Computed values

Task: estimate the DFT-HSE06 result for the (100) facet of BaAl2Te4 (space group I422, no. 97) (4.2 Å film).
Answer: CBM depth below vacuum 2.89 eV

Task: estimate the DFT-PBE result for B2NAs (space group P-4m2, no. 115).
Answer: lattice constant a 2.998 Å and c 4.306 Å

Task: estimate the DFT-PBE result for the (11-20) facet of silver chromium disulfide (AgCrS2) (space group R3m, no. 160) (7.1 Å film) (remark: doubtful: the gap is so narrow that the bands may be crossed or inverted).
Answer: computed band-gap energy 0.07 eV

Q: What does DFT-r2SCAN give for Mg2CdO3 (space group P2_1/m, no. 11)?
A: The bulk modulus B is 156 GPa.

Q: What does PBE+D3(BJ) give for Zn2PBr (space group P3m1, no. 156) (remark: without LO-TO splitting)?
A: The ω_max(Γ) is 352 cm⁻¹.

Task: estimate the MACE-MPA-0 (machine-learned potential) result for HfNb2CN2 (space group P-3m1, no. 164).
Answer: mean atomic volume 11.4 Å3/atom

Q: What does PBE+D3(BJ) give for TaSnTe4 (space group P2/m, no. 10)?
A: The formation energy from the elements is -0.21 eV per atom.

Q: What does HSE06@PBE give for a sheet of Pb4SSe2Te (space group Cm) (1 layer)?
A: The computed band-gap energy is 1.56 eV.

Task: estimate the PET-OMAD-S+D3(BJ) (machine-learned potential) result for a two-dimensional structure of Zn2NCl (space group R3m, no. 160) (1 layer).
Answer: cleaving energy 0.46 J/m2

Q: What does DFT-r2SCAN give for a (11-20) film of TaN (about 7 Å thick)?
A: The average DOS within approximately ±0.2 eV of the Fermi level is 0.486 states/eV per atom.

Task: estimate the DFT-PBEsol result for Sb_Si in GeSiO4 (space group Cmmm, no. 65) (1 in 4) (remark: doubtful: it includes the strain energy of another functional's geometry).
Answer: substitutional energy 6.00 eV

Task: estimate the TPSS result for As substituting for Ge (site 1 of 2) in Si3Ge2Sn (space group P3m1) (12.5% As).
Answer: computed electronic gap between occupied and empty levels 0.000 eV

Task: estimate the DFT-PBE result for the (010) surface of PtPdGe2 (space group Pmn21) (5.8 Å film).
Answer: workfunction 4.68 eV

Task: estimate the DFT-PBEsol result for W3Ge2Si4 (space group Fmm2, no. 42).
Answer: average DOS within approximately ±0.2 eV of the Fermi level 0.124 states/eV per atom

Task: estimate the PET-OMat-S (machine-learned potential) result for Ru2CoRh3 (space group P3m1, no. 156).
Answer: formation energy from the elements 0.07 eV per atom

Q: What does DFT-PBEsol give for V_Si (q = 0) (4-fold site) in GeSi2C2Sn (space group P3m1, no. 156) (24-atom cell, from the pure elements)?
A: The formation enthalpy is 1.04 eV.

Task: estimate the DFT-PBEsol result for the (11-20) facet of tungsten monophosphide (WP) (space group P-6m2, no. 187) (8.0 Å film).
Answer: mean nearest-neighbour (NN) spacing 2.416 Å, slab thickness between the outermost nuclei 6.818 Å and minimum atomic pair distance r_min 2.377 Å

Q: What does vdW-DF give for the (001) surface of PdNi2 (space group C2/c) (10.5 Å film)?
A: The workfunction is 4.97 eV.

Task: estimate the DFT-PBEsol result for a two-dimensional structure of HfSn2Se6.
Answer: ionization potential (IP) 5.82 eV

Task: estimate the PBE+D3(BJ) result for V_O (q = 0) (site 3 of 3) in GeSi3O8 (space group Cmmm, no. 65) (24-atom cell, from the pure elements) (remark: doubtful: it includes the strain energy of another functional's geometry).
Answer: formation enthalpy 4.77 eV

Q: What does PET-OMat-S (machine-learned potential) give for Hf_V (q = 0) in V2HfSi (space group Fm-3m, no. 225) (32-atom cell, from the pure elements)?
A: The formation enthalpy is 0.71 eV.

Task: estimate the DFT-PBE result for the (11-20) facet of TaMoN2 (space group P3m1, no. 156) (6.1 Å film).
Answer: workfunction 3.58 eV

Task: estimate the vdW-DF-cx result for Se_S in a sheet of tungsten(IV) sulfide (WS2) (1 in 24) (remark: doubtful).
Answer: CBM depth below vacuum 3.92 eV

Task: estimate the DFT (LDA) result for H_i (q = 0) in Mo2Se3Te (space group P3m1, no. 156) (24-atom cell) (remark: doubtful).
Answer: net magnetic moment of the simulation cell (spin only) 0.156 Bohr magnetons and maximum site-projected spin moment 0.043 Bohr magnetons

Task: estimate the HSE06@PBE result for MgZnCd4O6 (space group C2, no. 5).
Answer: computed band-gap energy 1.59 eV

Measurements on AlF3 (R-3c) find a volume of 10.92 Å³/atom (diffraction).
Task: estimate the DFT-r2SCAN result for ReO3-type aluminium trifluoride.
Answer: mean atomic volume 11.6 Å3/atom

Q: What does DFT-HSE06 give for a two-dimensional structure of ZrSnS4 (space group P2/m, no. 10) (2 layers)?
A: The ionization potential (IP) is 7.25 eV.

Q: What does DFT-PBE give for the (11-20) surface of SrZn2AsSb (space group P3m1) (6.5 Å film)?
A: The CBM depth below vacuum is 3.18 eV.

Task: estimate the DFT-HSE06 result for a sheet of GeBiSbSe4 (space group R3m) (1 layer) (remark: doubtful).
Answer: CBM depth below vacuum 4.82 eV

Task: estimate the DFT-PBEsol result for the (001) facet of Ni3Al4 (space group C2/m, no. 12) (4.5 Å film).
Answer: mean nearest-neighbour (NN) spacing 2.376 Å, slab thickness between the outermost nuclei 2.860 Å and minimum atomic pair distance r_min 2.367 Å

Q: What does DFT-PBEsol give for As substituting for Si in HfPdSi (space group Pnma) (25% As)?
A: The lattice constant a is 6.530 Å, the lattice constant b is 3.875 Å, the c is 7.551 Å, the average of the 9 shortest interatomic distances from the doping site is 2.684 Å and the per-atom volume change ΔV/V0 is 1.200 %.

Task: estimate the DFT-PBEsol result for V_Si (q = 0) (site 2 of 2) in Ge2SiN4 (space group Pm, no. 6) (42-atom cell).
Answer: mean outward relaxation of the nearest neighbours around the defect 0.098 Å and maximum displacement of a host atom from its unrelaxed position 0.205 Å